DFT results

compound, space group, system, theory, remark, result, expt.
CoPt3Al12, "P4/mmm, tetragonal", -, PET-MAD-S 1.6 (machine-learned potential), -, volume per atom 14 A^3/atom, -
TaNi3AlGa, "Pmma, orthorhombic", -, PBEsol, -, heat of formation -0.4 eV per atom, -
C4H4Cl2HgN2O, "P2_1/c, monoclinic", under 6 GPa, PET-OMat-S+D3(BJ) (machine-learned potential), -, volume per atom 11 A^3/atom, "C4H4Cl2HgN2O (P21/c) at ambient pressure: volume 13.60 Å³/atom (295 K, diffraction)"
lead zinc tungstate, "Fm-3m, cubic", -, AM05, -, volume per atom 13 A^3/atom, -
TaPt6Pb, Amm2, -1% biaxial strain in the (100) plane, r2SCAN, -, longest Pt–neighbour distance in the first coordination sphere 3.052 Å; ε⊥ (normal to the (100) plane) 1.170 %, -
TaWMo4CuIr, Pmm2, "+3% biaxial strain in the (010) plane, other dimensions held", PBEsol, "doubtful: the average over energy may be far from the value at the Fermi level itself, and can even change the other way", electronic density of states near the Fermi level (within about 0.2 eV) 1.192 states/eV per atom, -
Cr6CoAl, P4/mmm, -, SevenNet-l3i5 (machine-learned potential), -, incompressibility 185 GPa, -
MoHf2Se3Te3, "P3m1, trigonal", -, LDA, -, electronic density of states near the Fermi level (within about 0.2 eV) 0.297 states/eV per atom, -
Na2InBiBr6, "R3, rhombohedral", -, LDA, -, heat of formation -1.5 eV per atom, -
SrCaY4O8, "F-43m, cubic", (001) in-plane biaxial strain of -2.4%, PET-MAD-S 1.6 (machine-learned potential), -, volume per atom 16 A^3/atom, -
Ba2BiNbO6, "I4/m, tetragonal", -, PBEsol, -, harmonic mean of the directional hole effective masses 0.393 m_0, -
W2Co3NiSi6, "R3m, rhombohedral", -, r2SCAN, -, volume per atom 13 A^3/atom, -
TiOsFeAl, "F-43m, cubic", (001) in-plane biaxial strain of +1.2%, WC, -, electronic density of states near the Fermi level (within about 0.2 eV) 0.763 states/eV per atom; mean Fermi speed 2.659 10⁵ m/s; spin polarisation in the vicinity of the Fermi level -68.57 %; largest atomic spin magnetic moment 0.991 μB, -
LiNbRhTl, "F-43m, cubic", -, HSE06, -, theoretical band-gap energy 1.3 eV, -
indium bismuthide, "P-6m2, hexagonal", -, r2SCAN, -, density 9.034 g/cm3, -
FeMn3Ni3, "R3m, rhombohedral", "+1.6% [0001] uniaxial strain, lateral dimensions fixed", PET-MAD-S 1.6 (machine-learned potential), -, elastic strain energy 3.936 meV atom⁻¹; uniaxial normal stress (compression negative) 7.417 GPa, -
C11H12FIN4O3, "P1, triclinic", under 2 GPa, HSE12s+SOC, -, theoretical band-gap energy 3.7 eV, -
lanthanum zirconate, "C2/m, monoclinic", (001) in-plane biaxial strain of +1.5%, HSE06, -, theoretical band-gap energy 5.6 eV, -
Cr2Cu3Ge, "P6_3/mmc, hexagonal", -, r2SCAN, not the ground state, magnetic moment per atom 1.4 μB/atom, -
WRu3IrSi5, "P4mm, tetragonal", -, PBEsol, -, lowest zone-centre optic mode frequency (negative when imaginary) 53.87 cm-1, -
TaW2Al6, "C222, orthorhombic", -, PET-MAD-S 1.6 (machine-learned potential), -, lowest zone-centre optic mode frequency (negative when imaginary) -92.94 cm-1, -
CuAgIrBr6, "R3, rhombohedral", (0001) in-plane biaxial strain of +2.4%, optPBE-vdW, -, theoretical band-gap energy 0.0 eV, -
LiPd2Sb, Fm-3m, on the lattice of YPd2Sb, HSE06, -, incompressibility 30 GPa, -
Pt2AgAuGa4, "Pm, monoclinic", (010) in-plane biaxial strain of +2%, LDA, -, electronic density of states near the Fermi level (within about 0.2 eV) 0.248 states/eV per atom, -
ZnNi2Br6, "P-31m, trigonal", -, r2SCAN+rVV10, -, stiffness matrix element C44 5.98 GPa; largest atomic spin magnetic moment 1.536 μB; Voigt-Reuss-Hill Poisson ratio ν_VRH 0.271, -
HgMg5Se4Te2, "P3m1, trigonal", -, PBEsol, -, volume per atom 29 A^3/atom, -
SrHfP2O8, P-3m1, -, LAK, -, me* 0.70 m_0, -
CdHg3Ge2Si2P8, C2, -, r2SCAN, -, electronic density of states near the Fermi level (within about 0.4 eV) 0.161 states/eV per atom, -
IrSiP, "Pmn2_1, orthorhombic", (010) in-plane biaxial strain of +1.5%, PET-OMat-S (machine-learned potential), -, elastic strain energy 6.578 meV atom⁻¹; mean in-plane stress σ∥ (positive = tensile) 4.440 GPa, -
In3S4, "Cmmm, orthorhombic", [010] axis strained uniaxially by -1%, HSE06, -, electronic density of states near the Fermi level (within about 0.2 eV) 0.116 states/eV per atom, -
ScAgCu2F8, "I-4, tetragonal", -, r2SCAN, -, volume per atom 12 A^3/atom, -
Ni4In3Sn3Sb2, "R3m, rhombohedral", -, HSE03, -, electronic density of states near the Fermi level (within about 0.4 eV) 0.326 states/eV per atom, -